CsSnI2Br (P4/mmm), +1.6% equibiaxial strain in (001) | DFT-LDA (remark: without LO-TO splitting) | top zone-centre optical mode 75 cm⁻¹
Nb4CP3 (Pmmm) | SevenNet-0 (machine-learned potential) (remark: without LO-TO splitting) | top zone-centre optical mode 468 cm⁻¹
half-Heusler TiPtGe | DFT-LDA (remark: without LO-TO splitting) | top zone-centre optical mode 254 cm⁻¹
ordered K0.5Na0.5HS (Pm) | r²SCAN (remark: without LO-TO splitting) | top zone-centre optical mode 2652 cm⁻¹
Sc2AlN3 (I4/mmm) | PET-MAD-S 1.6 (machine-learned potential) (remark: without LO-TO splitting) | top zone-centre optical mode 731 cm⁻¹
ordered InGa0.5Al0.5S3 (R3) | GGA-PBEsol (remark: without LO-TO splitting) | top zone-centre optical mode 359 cm⁻¹
zinc-blende boron arsenide, -1.6% equibiaxial strain in (001) | GGA-PBE (remark: without LO-TO splitting) | top zone-centre optical mode 697 cm⁻¹ [experimental value: unstrained BAs (zinc blende, F-43m): highest zone-centre phonon = 698 cm⁻¹ (single crystal, 294 K, Raman spectroscopy)]
tetragonal PTO (P4mm), uniaxial strain ε = -1.6% along [110] | r²SCAN (remark: without LO-TO splitting) | top zone-centre optical mode 737 cm⁻¹ [experimental value: unstrained PbTiO3 (tetragonal perovskite, P4mm): highest zone-centre phonon = 626.8 cm⁻¹ (ceramic, 300 K, unpolarised Raman)]
ordered Cd0.2Hg0.8S0.8Te0.2 (R3m) | MACE-MPA-0 (machine-learned potential) (remark: without LO-TO splitting) | top zone-centre optical mode 254 cm⁻¹
HfSSe (P3m1), uniaxial strain ε = -0.75% along [1-100] | PET-OMAD-S+D3(BJ) (machine-learned potential) (remark: without LO-TO splitting) | top zone-centre optical mode 310 cm⁻¹
ordered CdSn0.5Ge0.5O3 (R3) | MACE-MPA-0 (machine-learned potential) (remark: without LO-TO splitting) | top zone-centre optical mode 610 cm⁻¹
GaSbSeTe2, sheet | GGA-PBEsol (remark: without LO-TO splitting) | top zone-centre optical mode 197 cm⁻¹
ordered Cd0.75Zn0.25S (P-43m) | Stillinger-Weber (force field) (remark: without LO-TO splitting) | top zone-centre optical mode 417 cm⁻¹
SnC3O8 (C2) | MACE-MPA-0 (machine-learned potential) (remark: without LO-TO splitting) | top zone-centre optical mode 1132 cm⁻¹
CdNiPCl (I-4m2) | MACE-MPA-0 (machine-learned potential) (remark: without LO-TO splitting) | top zone-centre optical mode 361 cm⁻¹
LaTaP2Cl2 (R-3m) | PET-OMat-S (machine-learned potential) (remark: without LO-TO splitting) | top zone-centre optical mode 374 cm⁻¹
Li6O2ClBr (P4/mmm), +2.4% uniaxial strain along [001] | PBEsol+D3(BJ) (remark: without LO-TO splitting) | top zone-centre optical mode 616 cm⁻¹
ZrMoN2 (P4/mmm) | MACE-MPA-0 (machine-learned potential) (remark: without LO-TO splitting) | top zone-centre optical mode 419 cm⁻¹
trigonal antimony triiodide, +1% equibiaxial strain in (0001) | PBE+D3(BJ) (remark: without LO-TO splitting) | top zone-centre optical mode 161 cm⁻¹ [experimental value: unstrained SbI3 (R-3): highest zone-centre phonon = 177 cm⁻¹ (powder, Au mode, dispersed in Nujol, infrared absorption)]
RbSbP2 (Fd-3m) | GGA-PBEsol (remark: without LO-TO splitting) | top zone-centre optical mode 344 cm⁻¹
hexagonal close-packed magnesium metal, -0.8% equibiaxial strain in (11-20) | GGA-PBEsol (remark: without LO-TO splitting) | top zone-centre optical mode 261 cm⁻¹ [experimental value: unstrained Mg (hcp, P63/mmc): highest zone-centre phonon = 7.23 THz (290 K, Γ3+ mode, from force-constant fit to measured phonon data)]
HfSiC2 (P6_3mc) | GGA-PBEsol (remark: without LO-TO splitting) | top zone-centre optical mode 838 cm⁻¹
Y2CuS4 (I4/mmm) | GGA-PBE (remark: without LO-TO splitting) | top zone-centre optical mode 470 cm⁻¹
chalcopyrite CuInSe2 (I-42d), at 2 GPa | SevenNet-l3i5 (machine-learned potential) (remark: without LO-TO splitting) | top zone-centre optical mode 216 cm⁻¹ [experimental value: CuInSe2 (I-42d) at ambient pressure: highest zone-centre phonon = 212 cm⁻¹ (unpolarised far-infrared reflectivity)]
PCl3 (phosphorus trichloride) (P6_3) | rev-vdW-DF2 (remark: without LO-TO splitting) | top zone-centre optical mode 474 cm⁻¹
PbTiSb2 (R3m) | vdW-DF-cx (remark: without LO-TO splitting) | top zone-centre optical mode 257 cm⁻¹
Pb3C2Ge (Imm2) | vdW-DF-C09 (remark: without LO-TO splitting) | top zone-centre optical mode 467 cm⁻¹
LiGa3 (Pm-3m), same cell size and shape as LiAl3 | GGA-PBEsol (remark: without LO-TO splitting) | top zone-centre optical mode 314 cm⁻¹
SrAl2TiO6 (R32) | MACE-MPA-0 (machine-learned potential) (remark: without LO-TO splitting) | top zone-centre optical mode 797 cm⁻¹
ordered AlP0.5Sb0.5 (R3m), P = 2 GPa | SevenNet-l3i5+D3(BJ) (machine-learned potential) (remark: without LO-TO splitting) | top zone-centre optical mode 416 cm⁻¹
PbZnSeTe (R3m) | MACE-MPA-0+D3(BJ) (machine-learned potential) (remark: without LO-TO splitting) | top zone-centre optical mode 194 cm⁻¹
Ga3Al2P3Bi2 (R3m) | MACE-MPA-0 (machine-learned potential) (remark: without LO-TO splitting) | top zone-centre optical mode 417 cm⁻¹